Simulation summary

1. Fe2Rh8Zn2SnPb3 (space group I4/mmm): PBEsol density of states within about 0.4 eV of the Fermi level 0.698 states/eV per atom, spin polarisation near the Fermi level -55.23 %, largest spin moment on one atom 3.170 μB
2. Ge3Si2C (space group P3m1), +3% uniaxial strain along [0001]: PBEsol density of states within about 0.4 eV of the Fermi level 0.187 states/eV per atom, energy relative to the unstrained cell 10.17 meV/atom, uniaxial stress, positive in tension 5.953 GPa
3. Pb₂AsP (space group Amm2): BEEF-vdW density of states within about 0.4 eV of the Fermi level 0.388 states/eV per atom
4. Sb₃Ga₃N₅As (space group P3m1): r2SCAN+D3(BJ) density of states within about 0.4 eV of the Fermi level 0.209 states/eV per atom
5. Hf₂Te (space group C2/m), +3% biaxial strain in the (001) plane, other dimensions held: r2SCAN+SOC density of states within about 0.4 eV of the Fermi level 0.680 states/eV per atom
6. FeO (space group I4/mmm), on the lattice of FeN: r2SCAN density of states within about 0.4 eV of the Fermi level 1.246 states/eV per atom, largest spin moment on one atom 3.620 μB [experiment: FeO (Fm-3m): ordered moment = 4.03 μB (for Fe, for the composition Fe₀.₉₉O, at 8 K, by neutron diffraction, on a powder)]
7. Cr₂OTeI₂ (space group Pmmn), at 1 GPa: PBEsol density of states within about 0.4 eV of the Fermi level 0.804 states/eV per atom, spin polarisation near the Fermi level 34.91 %, largest spin moment on one atom 3.202 μB
8. C4N5S3 (space group P-1), at 2 GPa: r2SCAN+D3(BJ)-ATM density of states within about 0.4 eV of the Fermi level 0.163 states/eV per atom
9. Ca₅Au₂ (space group C2/c), -3.6% uniaxial strain along [010], other dimensions held: PBEsol density of states within about 0.4 eV of the Fermi level 0.840 states/eV per atom, energy relative to the unstrained cell 6.135 meV/atom, uniaxial stress, positive in tension -1.673 GPa
10. NbW3Se5Te3 (space group P3m1), +3% uniaxial strain along [0001], other dimensions held: r2SCAN+rVV10 density of states within about 0.4 eV of the Fermi level 0.253 states/eV per atom, energy relative to the unstrained cell 2.590 meV/atom, uniaxial stress, positive in tension 1.099 GPa
11. Ni₅In (space group Cmmm), spins alternating (100) planes: WC density of states within about 0.4 eV of the Fermi level 1.657 states/eV per atom, largest spin moment on one atom 0.002 μB
12. Hf₂Zr₂RuRh₃ (space group Pm), Amm2 order with 40% unlike pairs: AM05 density of states within about 0.4 eV of the Fermi level 0.482 states/eV per atom
13. PtNiSi₂ (space group Pm), +1.6% biaxial strain in the (001) plane: WC density of states within about 0.4 eV of the Fermi level 0.280 states/eV per atom
14. WIr₂Co (space group I4/mmm), spins parallel: LDA density of states within about 0.4 eV of the Fermi level 0.905 states/eV per atom, spin polarisation near the Fermi level -14.72 %, largest spin moment on one atom 1.102 μB
15. SnTiSe₄ (space group P4̄2c): r2SCAN density of states within about 0.4 eV of the Fermi level 0.165 states/eV per atom
16. IrAlO₄ (space group I4₁md), -2% uniaxial strain along [110]: PBEsol density of states within about 0.4 eV of the Fermi level 0.332 states/eV per atom, energy relative to the unstrained cell 1.945 meV/atom, uniaxial stress, positive in tension -2.999 GPa
17. Y₂Co₃RhB₄C₂ (space group C222): LDA (remark: doubtful: the average over energy may be far from the value at the Fermi level itself, and can even change the other way) density of states within about 0.4 eV of the Fermi level 0.695 states/eV per atom
18. VAu₄ (space group C2/m), -1.6% biaxial strain in the (001) plane: PBEsol density of states within about 0.4 eV of the Fermi level 0.757 states/eV per atom, largest spin moment on one atom 1.982 μB, energy relative to the unstrained cell 5.002 meV/atom, mean in-plane stress, positive in tension -3.097 GPa [experiment: unstrained VAu4 (I4/m): ordered moment = 1 μB (for V, pulsed-field magnetization)]
19. MnCo₂Pt₉ (space group P4/mmm): HSE03 density of states within about 0.4 eV of the Fermi level 0.597 states/eV per atom, spin polarisation near the Fermi level -3.93 %, largest spin moment on one atom 4.337 μB
20. Ba3CaRu2O9 (space group P-3m1): OFR2 density of states within about 0.4 eV of the Fermi level 0.601 states/eV per atom
21. AgFeSnSe₄ (space group Imma): MVS density of states within about 0.4 eV of the Fermi level 0.572 states/eV per atom, spin polarisation near the Fermi level -19.49 %, largest spin moment on one atom 3.051 μB
22. Cd3Y4Fe2 (space group P2/m), spins ferromagnetic: HISS density of states within about 0.4 eV of the Fermi level 0.517 states/eV per atom, spin polarisation near the Fermi level -4.33 %, largest spin moment on one atom 2.569 μB
23. PdAu₂ (space group Cmcm): r2SCAN density of states within about 0.4 eV of the Fermi level 0.333 states/eV per atom, energy relative to the I4/mmm order -17.28 meV/atom
24. CoVO₄ (space group P2/c): BLYP density of states within about 0.4 eV of the Fermi level 0.339 states/eV per atom
25. Ag₂NiGeSe₄ (space group I4̄), spins alternating (001) planes: r2SCAN density of states within about 0.4 eV of the Fermi level 0.468 states/eV per atom, largest spin moment on one atom 0.958 μB
26. Nb₂V₂PdIn (space group Cmm2), -2.4% uniaxial strain along [010]: r2SCAN-L density of states within about 0.4 eV of the Fermi level 0.826 states/eV per atom
27. Ti₃VC₂P₂ (space group P3̄m1): TM density of states within about 0.4 eV of the Fermi level 0.443 states/eV per atom
28. TaMnSe₅ (space group P2₁/m), spins alternating (010) planes: vdW-DF-cx density of states within about 0.4 eV of the Fermi level 0.331 states/eV per atom, largest spin moment on one atom 3.368 μB
29. Hf₃GeSn₂ (space group P3m1): r2SCAN density of states within about 0.4 eV of the Fermi level 0.810 states/eV per atom
30. Ag₁₃In₃ (space group Amm2), -1% uniaxial strain along [100]: HSE06 density of states within about 0.4 eV of the Fermi level 0.263 states/eV per atom, energy relative to the unstrained cell 0.212 meV/atom, uniaxial stress, positive in tension -0.405 GPa
31. In2Al4P3Bi3 (space group P3m1): r2SCAN density of states within about 0.4 eV of the Fermi level 0.123 states/eV per atom
32. Cr₃MnSe₈ (space group R3̄m): r2SCAN+rVV10 density of states within about 0.4 eV of the Fermi level 0.440 states/eV per atom, spin polarisation near the Fermi level 52.07 %, largest spin moment on one atom 3.329 μB